First-principles data

CuIn4O7 (space group C2/m), under 8 GPa by HSE12s => computed band gap 0.00 eV
MgMnSn (space group P4/nmm), spin polarization neglected by DFT (r2SCAN) => computed band gap 0.00 eV
B1 NY, under biaxial strain of -0.5% in the (111) plane by BEEF-vdW => computed E_g (direct) 0.669 eV [observed: unstrained NY (Fm-3m): smallest direct gap 1.45 eV (powder, optical absorption edge)]
Al2BaO6Ti (space group P21/c), under 2.5 GPa by DFT-PBEsol => computed band gap 3.01 eV
Co3Pt2Al3 (space group R-3m) by EAM (force field) (remark: without LO-TO splitting) => highest phonon wavenumber at q = 0 (without LO–TO splitting) 313 1/cm
C7H5Br2NO2 (space group P-1), +2% uniaxial deformation along [010], cell otherwise fixed by r2SCAN+D3(BJ) => hole effective mass m_h* harmonically averaged over directions 2.820 m_0, elastic strain energy 0.405 meV atom⁻¹, uniaxial stress (tension positive) 0.519 GPa
Co4PtTi (space group F-43m), under biaxial strain of -1.5% in the (111) plane, other dimensions fixed by r2SCAN+rVV10 (remark: doubtful) => N(E) within ~0.2 eV of E_F 1.099 states/eV per atom, electron spin polarization in an energy window around E_F -59.26 %, highest spin magnetic moment among all atomic sites 1.839 Bohr magnetons, μ_orb of the most magnetic element 0.042 Bohr magnetons, elastic strain energy 8.718 meV atom⁻¹, average in-plane stress (tensile positive) -7.978 GPa
C2Ga2Nb5Ti (space group Amm2) by DFT-PBEsol => Debye temperature from elastic constants 493.1 K
Al2O4Sr (space group P21/m) by hybrid DFT (HSE06) => computed band gap 6.41 eV [observed: Al2O4Sr (P21): optical gap 6.5 eV (onset of fundamental absorption in VUV spectra)]
ordered RuAsTe0.5Se0.5 (space group P-1), using the Fe2As2TeSe cell parameters by DFT (r2SCAN) => average electron effective mass 0.82 m_0
ordered MnGe0.5Sn0.5 (space group P4/mmm), using the Mn2GeAl cell parameters by DFT (LDA) => computed band gap 0.00 eV
InO3Si (space group P-31m), under uniaxial strain of -3% in the [1-100] direction by DFT-PBEsol => hole effective mass m_h* harmonically averaged over directions 0.954 m_0, elastic strain energy 7.379 meV atom⁻¹, uniaxial stress (tension positive) -5.630 GPa
ordered Hf0.6Ti0.4Se1.8Te0.2 (space group P3m1), under uniaxial strain of -1.5% in the [11-20] direction by r2SCAN+D3(BJ) => elastic strain energy 2.130 meV atom⁻¹, uniaxial stress (tension positive) -1.736 GPa
Ti5Si (space group Cmmm) by DFT (LDA) (remark: doubtful: it includes the strain energy of another functional's geometry) => ΔE_f -0.30 eV/atom
ordered CdSe0.25Te0.25S0.5 (space group Amm2), under biaxial strain of +1.6% in the (100) plane, other dimensions fixed by DFT (r2SCAN) => elastic strain energy 4.474 meV atom⁻¹, average in-plane stress (tensile positive) 1.767 GPa
La4O10PbSn (space group P2/m), +4.5% uniaxial deformation along [010], cell otherwise fixed by PET-OMat-S (machine-learned potential) => elastic strain energy 22.80 meV atom⁻¹, uniaxial stress (tension positive) 10.98 GPa
CuPPt5 (space group P4/mmm) by DFT (r2SCAN) => V/N 14.9 Å3/atom
H6IrKLi2 (space group P-3m1) by DFT (LDA) => hole effective mass m_h* harmonically averaged over directions 0.999 m_0, Hill shear modulus 10.09 GPa, E_VRH 26.56 GPa, C11 58.18 GPa, C12 9.93 GPa
Rh4PtNi (space group Pm) by DFT (r2SCAN) => crystal density 13.38 g/cm^3, avg. NN distance r_NN 2.652 angstrom, a-axis lattice constant 5.382 angstrom, cell parameter along the b axis 4.373 angstrom, unit-cell edge length c 7.147 angstrom, conventional unit-cell parameter β 100.8 °
AsBa2GaPd6 (space group R-3m) by DFT (r2SCAN) => computed band gap 0.00 eV
Ni7Pd2 (space group P-31m) by DFT (r2SCAN) => net magnetization 0.66 Bohr magnetons per atom
Ge4O9Pb (space group C2), under uniaxial strain of +1.2% in the [100] direction by hybrid DFT (HSE06) => computed band gap 5.30 eV
Co3Ni4Pd (space group C2/m), under 2.5 GPa by EAM (force field) => V/N 11.4 Å3/atom
C2H18HgN2O12S2 (space group P-1), at 1 GPa by r2SCAN+rVV10+SOC => V/N 8.6 Å3/atom